First-principles data

At the PET-OMat-S (machine-learned potential) level, GaCoMo₄Se₅S₃ (Cm) shows a volume of 19.3 Å³/atom.

According to rVV10, W₂ZrO₈ (P-3m1) has a volume of 16.1 Å³/atom. In experiments on W2ZrO8 (P213), the volume is 17.44 Å³/atom (diffraction).

At the GGA-PBEsol level, PtNiTa₅Ti (Pmm2) shows a volume of 16.2 Å³/atom.

At the r²SCAN level, URu2Si2 (I4/mmm) (remark: not the ground state; doubtful) shows a volume of 16.6 Å³/atom. In experiments on it, the volume is 16.30 Å³/atom (diffraction).

According to GGA-PBEsol, ZnNaAsO₄ (I-4) has a volume of 14.4 Å³/atom.

At the r²SCAN level, Hf₃CP (Cmcm) shows a volume of 15.9 Å³/atom.

At the SevenNet-0 (machine-learned potential) level, Sn₂Y₂La₂O (I4/mmm) shows a volume of 27.4 Å³/atom.

According to GGA-PBEsol, Cu₂Ti (Cmcm) has a volume of 12.8 Å³/atom.

According to GGA-PBEsol, TaGdO₄ (P2/c) has a volume of 12.4 Å³/atom. Experimentally, TaGdO4 (P2/c) has a volume of 12.61 Å³/atom (diffraction).

According to rev-vdW-DF2, InGa3Te2S2 (Pm) has a volume of 27.5 Å³/atom.

According to r²SCAN, PdPb4 (Ccce) has a volume of 27.8 Å³/atom.

According to r2SCAN+rVV10, Ta2RuCo2Ni3 (Amm2) has a volume of 12.3 Å³/atom.

According to r²SCAN, In₅Rh₄Ir (P4/mmm) has a volume of 16.5 Å³/atom.

According to MACE-MPA-0 (machine-learned potential), PdNi₃B₂ (Pm) has a volume of 10.3 Å³/atom.

According to r²SCAN, Ga2TaNbO8 (P2) has a volume of 10.7 Å³/atom.

According to HSE, GaIn₂BiS₆ (P2₁/m) has a volume of 23.9 Å³/atom.

According to r²SCAN, MoNaO₃F (P2₁/m) has a volume of 13.4 Å³/atom.

According to GGA-PBEsol, In3PAs2 (Imm2) has a volume of 27.3 Å³/atom.

At the PET-OMat-S (machine-learned potential) level, RuTi₃Zr₂N₆ (C2/m) shows a volume of 10.6 Å³/atom.

According to SOGGA11, LuScFe4C4 (F222) has a volume of 11.0 Å³/atom.

At the GGA-PBEsol level, SnZnMgO₄ (Imma) shows a volume of 11.7 Å³/atom.

According to GGA-PBEsol, SrB₂SnS₆ (P-1) has a volume of 22.2 Å³/atom.

At the PET-OMat-S+D3(BJ) (machine-learned potential) level, Ga8Se3S5 (Cm) shows a volume of 22.7 Å³/atom.

According to r2SCAN+D3(BJ), Ti₃ZrS₄Se₄ (Cm) has a volume of 21.7 Å³/atom.